DFT results

orthorhombic AuCuAl4 (Cccm), -1.2% uniaxial deformation along [100] by GGA-PBE → volume 16.2 Å³/atom
fluorite-type cobalt disilicide (Fm-3m), -1.5% (001) biaxial strain by GGA-PBEsol → volume 12.5 Å³/atom; vs measured: unstrained CoSi2 (Fm-3m): volume 12.87 Å³/atom (diffraction)
orthorhombic ordered W0.75Mo0.25S1.5Se0.5 (Imm2), +1% (010) biaxial strain by PET-MAD-S 1.6+D3(BJ) (machine-learned potential) → volume 18.9 Å³/atom
Zn3CS (R32) by rev-vdW-DF2 → volume 16.0 Å³/atom